Calculated properties

Experimentally, Ge2SSe (alloy, Pnma) has an ionisation energy of 5.6 eV (XPS). optB86b-vdW predicts that a nanosheet of orthorhombic Ge2SSe (Pmc21) (1L nanosheet) has an ionization energy of 4.88 eV.
GGA-PBE predicts that a (0001) slab of hexagonal CrN3Sr3 (P63/m) (5.3 Å thick) (remark: doubtful) has an ionization energy of 2.33 eV.
GGA-PBE predicts that orthorhombic MnP2Ru (Pmn21) (remark: doubtful: it includes the strain energy of another functional's geometry) has an energy of formation of -0.52 eV/atom.
GGA-PBEsol predicts that a neutral O vacancy in LiScO2 (I41/amd) (32-atom cell) has a mean outward shift of the defect site's first shell of neighbours of 0.041 Å and a largest shift of a host atom of 0.104 Å.
vdW-DF-C09 predicts that MgMnGe (P4/nmm) has a calculated band gap of 0.00 eV.
GGA-PBE predicts that a (110) thin film of BC2Sc2 (about 9 Å thick, with beryllium in place of the outermost scandium) has a density of states within about 0.2 eV of the Fermi level of 0.433 states/eV per atom.
GGA-PBEsol gives the (010) surface of SnGeO4 (Cmmm) (6.6 Å film) a surface energy of 0.98 J/m2.
GGA-PBEsol predicts that a (11-20) slab of trigonal CsF6RbTi (P3m1) (9.1 Å thick) has an electron affinity of 3.49 eV.
PBE+D3(BJ) gives a nanosheet of monoclinic BiSbTe3 (P21/m) (1L nanosheet) a cleavage energy of 0.45 J/m2.
LDA gives trigonal Al2AsP (P3m1) a lattice constant a of 3.920 Å and a lattice constant c of 19.20 Å.
GGA-PBEsol gives a (100) slab of gamma-CuTi (P4/nmm) (10.9 Å thick) a work function of 3.62 eV.
GGA-PBE predicts that a (001) thin film of titanium disilicide (TiSi2) (about 11 Å thick, with vanadium in place of the outermost titanium) has a density of states within about 0.2 eV of the Fermi level of 0.593 states/eV per atom.
PBE+D3(BJ) gives cubic B6CsH6K (F-43m) (remark: doubtful: it includes the strain energy of another functional's geometry) an energy of formation of -0.30 eV/atom.
Experiment gives CsI (Pm-3m) an electron affinity of 0.1 eV. GGA-PBEsol predicts that a (110) slab of B2 cesium iodide (9.6 Å thick) has an electron affinity of 1.55 eV.
HSE predicts that the (11-20) surface of Mg2AsCl (R3m) (4.4 Å film) has a calculated band gap of 2.38 eV.
r²SCAN predicts that a (10-11) slab of rhombohedral OsPt4 (R-3m) (4.8 Å thick) has a calculated band gap of 0.00 eV.